Computed values

Mn11Fe12C6 in Fm-3m by GGA-PBE → formation enthalpy 0.0 eV atom⁻¹
YFe4Al8 in I4/mmm, +1.6% biaxial strain in the (001) plane, other dimensions held by PET-OMat-S (machine-learned potential) → E(ε) − E(0) 7.173 meV atom⁻¹, average in-plane stress (tensile positive) 4.717 GPa
NbW3S3Se5 in Pm, under biaxial strain of +3.6% in the (001) plane, other dimensions fixed by PBE+D3(BJ) → nearest-neighbor distance averaged over all atoms 2.486 Å, d_min(Nb–first shell) 2.457 Å, first-shell Nb bond distance (max.) 2.618 Å
ScSnGeSbSe5 in P3m1, under biaxial strain of +2% in the (0001) plane, other dimensions fixed by LDA (remark: doubtful: it includes the strain energy of another functional's geometry) → E(ε) − E(0) 36.05 meV atom⁻¹
CuF2 in Pbca, +0.5% uniaxial strain parallel to [100] by r²SCAN+D3(BJ) → theoretical band gap Eg 1.6 eV
Mo4S4Se3Te in P3m1, under biaxial strain of +1.5% in the (0001) plane by GFN1-xTB (tight binding) (remark: doubtful: it relaxed to a cell whose proportions differ from the given one's by over 8%) → volume 19 A^3/atom
Mn3ZnN in Pm-3m by GGA-PBEsol → net magnetic moment μ 0.8 Bohr magnetons per atom
Na4AgF3Br2 in Immm, -1% uniaxial strain parallel to [010] by GGA-PBEsol → E(ε) − E(0) 0.266 meV atom⁻¹, uniaxial stress (tension positive) -0.474 GPa
2H-SiC, starting prototype: wurtzite by r²SCAN → volume 10 A^3/atom; vs expt.: volume 10.34 Å³/atom (diffraction)
Sr2LuFeO5 in Ima2 by r²SCAN → net magnetic moment μ 0.0 Bohr magnetons per atom
HfSiO4 in C2/m by r²SCAN → volume 12 A^3/atom; vs expt.: HfSiO4 (I41/amd): volume 10.73 Å³/atom (diffraction)
WSe3 in P6/mmm by PET-MAD-S 1.6 (machine-learned potential) → B0 71 GPa